When AlMo in R$\bar{3}$m, No. 166 is calculated with PBEsol+SOC, the mean atomic volume is 15.3 A^3/atom.
When CdS in R3m, No. 160 is calculated with Stillinger-Weber (force field), the mean atomic volume is 24.8 A^3/atom. In the lab, CdS (F-43m) shows a volume of 24.81 Å³/atom (diffraction).
When AgSe2O5 in C2/c (-3% biaxial strain in the (001) plane) is calculated with r2SCAN+D3(BJ), the mean atomic volume is 14.5 A^3/atom.
When GaIn$_{4}$Sb$_{6}$Sc in Pmm2, No. 25 is calculated with GGA-PBEsol, the mean atomic volume is 33.7 A^3/atom.
We ran r²SCAN on AgCo$_{4}$Ti$_{5}$ in P4/mmm, No. 123 (remark: doubtful) and found that its mean atomic volume is 14.1 A^3/atom.
When Pd$_{8}$TaZr in Cmmm, No. 65 is calculated with LDA, the mean atomic volume is 15.0 A^3/atom.
We ran r²SCAN on AgHfS$_{4}$Sc in Imma, No. 74 (uniaxial strain ε = -1% along [010]) and found that its mean atomic volume is 21.8 A^3/atom.
When Si$_{6}$TaV$_{2}$ in C222, No. 21 ((001) plane strained biaxially by +1.5%) is calculated with GGA-PBEsol, the mean atomic volume is 13.5 A^3/atom.
When Ir$_{2}$Si in P$\bar{6}$2m, No. 189 is calculated with GGA-PBEsol, the mean atomic volume is 13.8 A^3/atom.
We ran LDA on Ta2MnSe4 in C2/m (spins parallel) and found that its mean atomic volume is 18.9 A^3/atom.
When LiMgNaSe$_{4}$Zr in P2/m, No. 10 is calculated with HSE, the mean atomic volume is 21.8 A^3/atom.
We ran MACE-MPA-0 (machine-learned potential) on Cr$_{2}$O$_{8}$Sr$_{3}$ in R$\bar{3}$m, No. 166 (uniaxial strain ε = -0.75% along [0001]) and found that its mean atomic volume is 14.5 A^3/atom. In the lab, unstrained Cr2O8Sr3 (R-3m) shows a volume of 13.89 Å³/atom (diffraction).